Calculated properties

H-phase Ti2CS was studied in rVV10, where its shear modulus (isotropic average) equals 127 GPa, its isotropic Young's modulus equals 306 GPa, its effective isotropic Poisson ratio equals 0.206, its c11 equals 320 GPa, its c12 equals 94.1 GPa and its c13 equals 98.4 GPa. When it is measured, the shear modulus is 129 GPa (polycrystal, sound velocity), the Young's modulus is 290 GPa (211 MAX phase) and the Poisson's ratio is 0.16 (ultrasonic pulse-echo sound velocities).
Within DFT (PBEsol), B1 NbC is found to have a P-wave velocity of 8.79 km/s, a shear wave velocity of 5.24 km/s and a Debye temperature θ_D of 771 K. As measured, NbC (Fm-3m) has a Debye temperature of 761 K (calorimetric, per gram-atom basis, average or preferred value, low-temperature heat capacity).
Within RPBE, sulvanite Cu3VS4 (P-43m, cubic) (remark: without LO-TO splitting) is found to have an ω_max(Γ) of 428 cm^-1.
B4C (Cm) was studied in rev-vdW-DF2, where its P-wave velocity equals 14.1 km/s, its shear wave velocity equals 8.84 km/s and its Debye temperature θ_D equals 1493 K. Measurements on B4C (R-3m) find a longitudinal speed of sound of 13.3 km/s (ceramic, density 2.50 g/cm3, ultrasonic velocity), a transverse speed of sound of 8.7 km/s (ceramic) and a Debye temperature of 1370 K (calorimetric).